DFT results

Bi4Te5S (space group Cm); HSE06 (remark: without spin-orbit coupling); calculated band gap: 0.8 eV
Y2Fe3Al (space group R-3m, No. 166), j: 1.3, double counting: fixed, bands: r2scan, kelvin: 600; r²SCAN+DMFT at 600 K with J = 1.3 eV and a fixed double counting, paramagnetic, with an assumed rate for phonons; DMFT resistivity in the paramagnetic state at 600 K: 133 micro-ohm cm; DMFT thermopower in the paramagnetic state at 600 K: 5 μV/K
TlGdMo2O8 (space group Pbcn); r²SCAN+U, with HSE06's ε∞; ε(0): 12
Ti4GaN2 (space group Cmcm, No. 63); anisotropic Eliashberg theory in r²SCAN; anisotropic Migdal–Eliashberg critical temperature T_c calculated with r²SCAN: 0.0 K
phase II sodium sulfate; r²SCAN+rVV10; V/N: 12 Å3/atom; vs experiment: Na2SO4 (Cmcm): volume = 12.57 Å³/atom (diffraction)
RbKSn2O3 (space group R-3m), (10-17) surface; r²SCAN+rVV10; surface energy σ: 0.5 J m⁻²
LiHf3Se6 (space group P-3m1, No. 164); r²SCAN+rVV10; E_form: -1.5 eV per atom
Zn3MnFe8O16 (space group P-4m2, No. 115); r²SCAN+U; crystallographic density D_x: 5.21 g/cm^3; E_compound − E_competing phases: 0 meV per atom
Ta3O2 (space group Aem2, No. 39); HSE06; net spin moment: 0.0 μB/atom
thorium oxyselenide (space group P4/nmm, No. 129), temperature: 300; Boltzmann equation in the hybrid HSE06; HSE06-BTE ⟨κ_l⟩ at room temperature: 7.93 W/(m K); LTC in the most thermally resistive direction at room temperature from the phonon Boltzmann equation at the HSE06 level: 4.79 W/(m K); max/min LTC anisotropy at room temperature (DFT-HSE06 + BTE): 1.99; avg. phonon linewidth/frequency (300 K, BTE, HSE06): 1.12 %; ratio of coherences' conductivity κ_C to total lattice thermal conductivity at room temperature (Boltzmann equation, HSE06): 1.49 %
VPd12 (space group Im-3, No. 204); r²SCAN; V/N: 15 Å3/atom
ZnIn2Te4 (space group I-4), temperature: 300; PBEsol; PBEsol phonon thermal conductivity in the c direction at room temperature from the Boltzmann transport equation: 2.51 W/(m K); vs experiment: thermal conductivity = 2.1 W/(m K) (300 K)